Simulation summary

Formula  Space group  Case  Theory  Remark  Result  measured
AlCo2CuO4  C2/m, No. 12  +2% biaxial strain in the (001) plane  PBE  doubtful  energy relative to the unstrained cell 8.135 meV/atom  -
Mo2Nb  I4/mmm, No. 139  -  optB88-vdW  -  elastic constant C13 149.2 GPa; elastic constant C33 396.0 GPa; elastic constant C44 79.16 GPa; Poisson's ratio (Hill average) 0.320; longitudinal speed of sound in a polycrystal 6.158 km/s; transverse speed of sound in a polycrystal 3.167 km/s  -
TaSn2GeO8  Pmm2, No. 25  -  PBE  doubtful: the average over energy may be far from the value at the Fermi level itself, and can even change the other way  density of states within about 0.4 eV of the Fermi level 0.163 states/eV per atom  -
ZrCl3 (zirconium(III) chloride)  P63/mcm, No. 193  -  LDA  -  volume 24 Å³ per atom  ZrCl3 (C2/m): volume 40.84 Å³/atom (diffraction)
SbB3N4  P-6m2  on the lattice of AlB3N4  LDA  -  density of states within about 0.2 eV of the Fermi level 0.210 states/eV per atom  -
ordered Hg0.5Zn0.5PtF6  P-1, No. 2  -  PBEsol  without LO-TO splitting  top optical phonon 617 cm⁻¹  -
Nb5Al2C3  R-3m  -  r2SCAN  -  energy of formation -0.7 eV per atom  -
ordered Zr0.25Ti0.75S2  Cmmm, No. 65  -  PBE  -  energy of formation -1.2 eV per atom  -